Calculated properties

Q: What does PBE+D3(BJ) give for CsCdF2I [Pmmm] ((001) biaxial strain, ε = -0.5%)?
A: The hole effective mass (harmonic mean over directions) is 0.676 m_0, the strain energy per atom is 0.073 meV per atom and the ⟨σ∥⟩ (tension positive) is -0.315 GPa.

Q: What does PBEsol give for Y5Ni2Bi [I4/mcm]?
A: The average volume per atom is 24 Å^3/atom.

Task: estimate the PBE result for TaMoC2 [R-3m].
Answer: average volume per atom 11 Å^3/atom

Q: What does PBE give for NbMoN2 [P-3m1] (-2.4% biaxial strain in the (10-10) plane)?
A: The cell parameter along the c axis is 5.623 Å, the crystal density is 8.838 g/cm³, the ⟨dNN⟩ is 2.173 Å, the distance from molybdenum to the closest atom in its first coordination shell is 2.164 Å, the longest Mo–X distance (X = first-shell neighbor) is 2.173 Å and the strain perpendicular to the (10-10) plane is 2.113 %.

Q: What does r2SCAN give for wolframite-type MgWO4?
A: The distance from oxygen to the closest atom in its first coordination shell is 1.801 Å and the longest O–X distance (X = first-shell neighbor) is 2.134 Å.

Task: estimate the PBEsol result for antifluorite Rb2S [Fm-3m].
Answer: conduction-band effective mass 0.34 m_0

Q: What does r2SCAN give for HfZrO4 [Pc] (+1.6% biaxial strain in the (001) plane, other dimensions held)?
A: The conduction-band effective mass is 2.12 m_0.

Q: What does PBEsol give for ferroelectric NaNO2 (uniaxial [010] strain of +0.8%)?
A: The a is 3.555 Å, the b-axis lattice constant is 5.463 Å, the cell parameter along the c axis is 5.522 Å, the crystal density is 2.136 g/cm³, the ⟨dNN⟩ is 1.568 Å and the distance from nitrogen to the closest atom in its first coordination shell is 1.263 Å.
When NaNO2 (Imm2) is measured, a = 3.502, b = 5.379, c = 5.521 Å (30 K, diffraction, on the paper's own axes). When unstrained NaNO2 (rhombic, Imm2) is measured, the density is 2.2 g/cm³.

Task: estimate the PET-MAD-S 1.6+D3(BJ) (machine-learned potential) result for Bi2S3 [R-3m].
Answer: average volume per atom 26 Å^3/atom
Experimentally, Bi2S3 (Pnma) has a volume of 25.11 Å³/atom (diffraction).

Task: estimate the PBEsol result for Ge3C [P3m1] (remark: without LO-TO splitting).
Answer: maximum zone-center phonon frequency (no LO-TO splitting) 659 cm⁻¹

Q: What does PBEsol give for TiSiO4 [Cmmm] (in the unit cell of SnSiO4) (remark: doubtful)?
A: The mean high-frequency relative permittivity is 6.013 and the directionally averaged long-wavelength refractive index is 2.452.

Q: What does PBEsol give for GaAlN2 [P3m1] (+0.5% biaxial strain in the (10-10) plane)?
A: The theoretical E_gap is 2.5 eV.

Q: What does PBEsol give for NaAsSe2 [R-3m]?
A: The conduction-band effective mass is 0.14 m_0.

Task: estimate the rSCAN result for α-Fe2O3 [R-3c] ((0001) biaxial strain, ε = +4.5%).
Answer: magnetic moment per atom 0.0 μB per atom
Measurements on unstrained Fe2O3 (α (hematite), R-3c) find a saturation moment per atom of 0.002 μB (in a saturating field, along perpendicular to [111], weak ferromagnetic moment of canted antiferromagnet).

Q: What does SevenNet-l3i5 (machine-learned potential) give for CuPdNiGa [F-43m] (remark: without LO-TO splitting)?
A: The maximum zone-center phonon frequency (no LO-TO splitting) is 201 cm⁻¹.

Q: What does r2SCAN give for IrO2 [P42/mnm]?
A: The near-Fermi-level density of states (DOS, window half-width ≈ 0.2 eV) is 0.473 states/eV per atom, the G_Hill is 107.8 GPa, the Hill-averaged Young's modulus is 288.8 GPa, the elastic modulus C11 is 338.6 GPa, the elastic modulus C12 is 281.4 GPa and the elastic modulus C13 is 211.6 GPa.